Computed values

Sr$_3$Ta$_4$O$_{12}$ in Im$\bar{3}$m
functional: r²SCAN
compression modulus: 193 GPa

NiZnGa in P6$_3$/mmc
functional: isotropic Eliashberg theory in r2SCAN
superconducting critical temperature T$_c$ (isotropic Migdal–Eliashberg, r2SCAN): 0.0 K

Rb$_2$KInF$_6$ in Fm$\bar{3}$m, (100) facet
functional: r²SCAN
remark: perhaps lowered by a distortion
surface energy: 0.44 J/m2

LaIn$_4$ in Cmmm
functional: r²SCAN
elastic shear modulus: 22 GPa
tensile modulus: 57 GPa

Zr$_5$AlSn$_2$ in I4/mcm, (110) facet
functional: r²SCAN
surface energy: 1.51 J/m2

MgFeVMo$_3$O$_{14}$ in P1
functional: r2SCAN+U
calculated minimum vertical gap between the valence and conduction bands: 2.73 eV
calculated band gap including spin-orbit coupling: 2.73 eV

orthorhombic lanthanum chromite
functional: r2SCAN+U
remark: without scattering by spins
lattice thermal conductivity along the a axis at 600 K from the Boltzmann transport equation with r2SCAN+U: 3.37 W/mK
b-axis κ$_L$ at 600 K from the phonon BTE with r2SCAN+U: 2.73 W/mK
r²SCAN+U Boltzmann transport lattice thermal conductivity κ$_{lat}$ along [001] at 600 K: 3.43 W/mK
lattice thermal conductivity along the most conductive direction at 600 K (BTE, r2SCAN+U): 3.43 W/mK
orientation-averaged κ$_{ph}$ at 600 K with all elements monoisotopic (Boltzmann transport, r2SCAN with a Hubbard U correction): 3.19 W/mK

Na$_2$MgSn$_2$S$_6$ in C2/m
functional: HSE
volume: 22.2 Å³ per atom

SrLaGa$_3$ in Cmcm, no spin
functional: r2SCAN+rVV10
volume: 26.2 Å³ per atom

PdTeI$_2$ in P$\bar{1}$
functional: r2SCAN+rVV10
compression modulus: 21 GPa

Cu3Mg2SbO6 in R-3c
functional: HSE
volume: 11.9 Å³ per atom

LaTe5 in Cmcm, (021) surface
functional: r2SCAN+D4
workfunction: 5.35 eV

CeRu2Si2 in I4/mmm
functional: r2SCAN+rVV10
volume: 17.0 Å³ per atom
experiment: volume = 17.15 Å³/atom (diffraction)

Zr5CuSn3 in P63/mcm
functional: r²SCAN
majority-minus-minority spin polarisation of the current: 0.00 %
minimum plasma frequency over all directions: 1.83 eV
maximum plasma frequency over all directions: 3.62 eV
ρλ figure of merit: 21.0 10⁻¹⁶ Ω m²
ρ × λ (best axis): 11.1 10⁻¹⁶ Ω m²
resistivity–mean free path product along the least favorable axis: 37.8 10⁻¹⁶ Ω m²

CaGa2O4 in Pna21, (110) surface
functional: r²SCAN
surface energy: 0.95 J/m2

Y$_4$MgAg$_3$ in Pmmm
functional: linear response in r2SCAN
electron-phonon coupling constant: 0.48

Ni$_2$GaAl$_2$ in P$\bar{3}$m1
functional: Meep, on r2SCAN
WGP extinction ratio at 193 nm: 18.0 dB
transmittance of the wire-grid polariser at a wavelength of 193 nm: 31 %

MgCdGe$_2$P$_4$ in I$\bar{4}$
functional: HSE
magnetization M: 0.00 Bohr magnetons per atom

Tb4N3 in I4/mmm
functional: r²SCAN
remark: 4f moments left out
magnetization M: 0.00 Bohr magnetons per atom

Ba$_2$SmInSe$_5$ in Cmc2$_1$
functional: r2SCAN, of the electrons alone, at long wavelengths
birefringence magnitude: 0.099
refractive index n: 2.491

Sc$_4$TaN$_5$ in Immm
functional: Eliashberg theory (on r2SCAN's linear response, with PBEsol's spin-orbit correction)
Sommerfeld constant from r2SCAN with any spin-orbit coupling correction included: 7.31 mJ/(mol K²)
superconducting transition temperature from anisotropic Eliashberg theory in r2SCAN, including any correction for spin-orbit coupling: 12.6 K
electron-phonon coupling constant: 0.77
T$_c$ (isotropic Migdal–Eliashberg): 6.6 K
superconducting gap variation across the Fermi surface (r2SCAN, SOC-corrected where applicable): 191 %
intrinsic London penetration depth from r²SCAN, with any correction for spin-orbit coupling: 59 nm

Na$_2$PdP in Cmcm
functional: GGA-PBEsol
volume: 20.0 Å³ per atom

Y$_3$AlS$_6$ in Pnnm
functional: r²SCAN
crystallographic density D$_x$: 4.00 g cm⁻³
energy relative to competing phases: 21 meV atom⁻¹
energy of cohesion: 5.48 eV per atom

Li2Ta4O11 in R-3c
functional: HSE
ΔH$_f$: -2.84 eV per atom